DFT results

Pd7 Sb1 [Fm-3m] by r2SCAN -> magnetization M 0.0 Bohr magnetons per atom
FeRh2BO6 [Pnma] by r²SCAN+U -> atomic volume 10 Å3/atom
Ba1 Cl2 Hg2 O2 [Cmmm] by HSE06 -> computed smallest direct gap 3.50 eV, ρ 6.39 g/cm³, decomposition energy (negative if stable) 36 meV/atom
Li5BiO5 [C2/m] by r²SCANh -> computed smallest direct gap 3.49 eV, computed energy gap including spin-orbit interaction 3.05 eV, ρ 4.70 g/cm³, decomposition energy (negative if stable) -2 meV/atom
TlAg5S3 [P63/mcm] by PBE -> atomic volume 24 Å3/atom
Al1 H6 Li1 Na2 [Fm-3m] by PBEsol -> E_form -0.2 eV atom⁻¹
AgSbO3 [Fd-3m] by HSE06 -> computed Eg 2.2 eV; vs observed: optical gap = 2.3 eV (at room temperature, by spectroscopic ellipsometry, on a polished pressed pellet)
Ba2Ca(BO3)2 [C2/m] by r2SCAN -> magnetization M 0.0 Bohr magnetons per atom